Fe5W3 [No. 123] (at 1.5 GPa) was studied in DFT (r2SCAN), where its net magnetization equals 1.30 μB per atom. Within HISS, VSr3O4 [No. 13] is found to have a net magnetization of 0.00 μB per atom. Within GAM, Co3ScC [No. 221] (on the lattice of ScRh3C) is found to have a net magnetization of 0.75 μB per atom. Within N12, Ni3Sn-type InNi3 (+1.5% biaxial strain in the (11-20) plane) is found to have a net magnetization of 0.07 μB per atom. Rh2Ni [No. 71] (on the lattice of IrRh2) was studied in HSE12s, where its net magnetization equals 1.22 μB per atom. VTe2 [P-6m2] (on the lattice of MoTe2) was studied in DFT (LDA), where its net magnetization equals 0.30 μB per atom. Within AM05, TaMoVO6 [No. 102] (remark: not the ground state) is found to have a net magnetization of 0.44 μB per atom. Ni4CaO8 [No. 166] (-1% uniaxial strain along [0001]) was studied in rev-vdW-DF2+U, where its net magnetization equals 0.15 μB per atom. Within B3LYP, RbVI3 [P63/mmc] (remark: not the ground state) is found to have a net magnetization of 0.60 μB per atom. Ti2Ta2CN3 [No. 156] was studied in hybrid DFT (HSE06), where its net magnetization equals 0.16 μB per atom. GaMn2Si [No. 123] was studied in LDA+SOC, where its net magnetization equals 0.92 μB per atom. MoCu2Br6 [No. 148] (+2.4% biaxial strain in the (0001) plane) was studied in HSE06+D3(BJ), where its net magnetization equals 0.22 μB per atom. Cu3Au-type Pt3V (+3% uniaxial strain along [001]) was studied in HISS, where its net magnetization equals 0.30 μB per atom. In the lab, unstrained Pt3V (Cu3Au type, Pm-3m) shows a saturation moment per atom of 0.0253 μB (atomically ordered). Within revTPSS, Heusler TiCo2Mn [No. 225] (on the lattice of MnCo2Sn) (remark: doubtful) is found to have a net magnetization of 1.26 μB per atom. ScZrCoZn [P4mm] was studied in DFT (PBEsol), where its net magnetization equals 0.12 μB per atom. Within DFT (PBEsol), CoIrMnGe [No. 216] (at 6 GPa) is found to have a net magnetization of 1.25 μB per atom. Within r2SCAN+D3(BJ), TiReS3Se [P3m1] is found to have a net magnetization of 0.13 μB per atom. Within DFT (LDA), L12 Pt3Co (-3% biaxial strain in the (001) plane) is found to have a net magnetization of 0.68 μB per atom. Measurements on unstrained Co0.25Pt0.75 (Pm-3m) find a saturation moment per atom of 0.7 μB. Ni7Fe [No. 225] was studied in DFT (LDA), where its net magnetization equals 0.86 μB per atom. SnVS3Te [No. 156] was studied in rVV10 (remark: doubtful: it relaxed to a cell whose proportions differ from the given one's by over 8%), where its net magnetization equals 0.19 μB per atom. Within DFT (LDA), Al2TiMg5 [No. 21] is found to have a net magnetization of 0.00 μB per atom. Within DFT (PBEsol), Ni2FeMgC [No. 123] (-1.5% uniaxial strain along [100]) is found to have a net magnetization of 0.02 μB per atom. Rb2MnI4 [I4/mmm] (-2.25% biaxial strain in the (001) plane, other dimensions held) was studied in DFT (PBEsol), where its net magnetization equals 0.00 μB per atom. SnAgNiPd [No. 119] (on the lattice of PdNiCuSn) was studied in DFT (PBEsol), where its net magnetization equals 0.00 μB per atom.